GGA-PBEsol run on alpha-tantalum hemicarbide (#164) (remark: doubtful) finished: average band velocity magnitude at EF = 4.005 10⁵ m/s
GGA-PBE run on monoclinic ordered Cd0.5Hg0.25Zn0.25Se (#8), -2% biaxial strain in the (001) plane finished: volume per atom = 27.8 Å³/atom
PET-MAD-S 1.6 (machine-learned potential) run on orthorhombic TiVGe2Si2 (#22) finished: bulk modulus = 138 GPa
GGA-PBE run on orthorhombic Ag5PS4Cl2 (#38) finished: calculated energy gap = 1.45 eV; vs lab value: band gap 2.71 eV (powder, UV-vis-NIR diffuse reflectance)
LDA run on rock salt tantalum monocarbide (#225), +1.5% uniaxial strain along [111], other dimensions held finished: total density of states (TDOS) at EF = 0.329 states/eV per atom, average band velocity magnitude at EF = 9.333 10⁵ m/s
GGA-PBE run on orthorhombic ordered In0.5Ga0.5As0.5Sb0.5 (#25) finished: maximum first-shell Ga–neighbour separation r_max = 2.675 Å
PBE0@PBE run on rhombohedral ordered AgCl0.5Br0.5 (#166), +1.5% biaxial strain in the (0001) plane finished: calculated direct gap Eg,dir = 2.831 eV
GGA-PBE run on trigonal Sr2GeMnO6 (#164), at 6 GPa (remark: not the ground state) finished: largest on-site spin moment = 2.658 Bohr magnetons